Simulation summary

With r²SCAN, we obtain for TaCo5Al4 (P4/mmm) (at 12 GPa) a volume per atom of 11.2 Å³ per atom. Calculations on ordered Ag5Te2Se0.5S0.5 (C2) (under 3 GPa pressure) with PET-OMAD-S (machine-learned potential) yield a volume per atom of 22.8 Å³ per atom. With GGA-PBEsol, we obtain for Ni2CoFe4 (Fmm2) (under biaxial strain of +1% in the (001) plane) a volume per atom of 11.0 Å³ per atom. With r²SCAN+rVV10, we obtain for C7H4Br2S (P21/m) a volume per atom of 13.7 Å³ per atom. With r²SCAN, we obtain for Zn2Hg4Se5Te (P3m1) a volume per atom of 28.3 Å³ per atom. With r²SCAN, we obtain for AlZn4Pt2Si (P-6m2) a volume per atom of 15.3 Å³ per atom. With BEEF-vdW, we obtain for Pb4Au4YLa3 (C2/m) a volume per atom of 28.0 Å³ per atom. With r²SCAN, we obtain for K2PtCl6-type MoRb2Br6 a volume per atom of 32.7 Å³ per atom. With r²SCAN, we obtain for Pt14VTi (Imm2) a volume per atom of 15.2 Å³ per atom. With OFR2, we obtain for Fe3Ta2Nb (P4/mmm) a volume per atom of 14.0 Å³ per atom. Calculations on Al2Sc3Y3N8 (R3m) (-0.75% axial strain in the [1-100] direction) with r²SCAN yield a volume per atom of 11.8 Å³ per atom. With mBEEF, we obtain for Fe5Ge (P-3m1) (FM ordering) (remark: doubtful) a volume per atom of 11.7 Å³ per atom. Calculations on Al3Cr4Ta (P4/mmm) with r²SCAN yield a volume per atom of 14.3 Å³ per atom. With r²SCAN, we obtain for V7NbB8 (C2) a volume per atom of 9.3 Å³ per atom. With r²SCAN+D3(BJ), we obtain for W3S2Se2Te2 (P3m1) (under 0.5 GPa pressure) a volume per atom of 21.4 Å³ per atom. Calculations on fcc Ar (under 6 GPa pressure) with LDA yield a volume per atom of 22.2 Å³ per atom. With GGA-PBEsol, we obtain for PdZn3Au10W2 (Amm2) (under biaxial strain of -1% in the (001) plane) a volume per atom of 16.0 Å³ per atom. Calculations on Sn6CoMn5 (Immm) with SevenNet-0 (machine-learned potential) yield a volume per atom of 18.7 Å³ per atom. With HSE, we obtain for Pd5ScSb (P4/mmm) a volume per atom of 17.1 Å³ per atom. Calculations on MnCoGe (P63/mmc) with GGA-PBEsol yield a volume per atom of 11.7 Å³ per atom. Calculations on 1T-HfS2 (P-3m1) with optB88-vdW yield a volume per atom of 22.4 Å³ per atom. With LDA, we obtain for UAsSe (I4/mmm) a volume per atom of 20.3 Å³ per atom. When UAsSe (P4/nmm) is measured, the volume is 22.11 Å³/atom (diffraction). With rVV10, we obtain for Pt2SnV2Te10 (Cm) a volume per atom of 28.3 Å³ per atom. With r²SCAN, we obtain for HgLi2GeS2Se2 (Fmm2) (under biaxial strain of +2% in the (001) plane) a volume per atom of 23.2 Å³ per atom.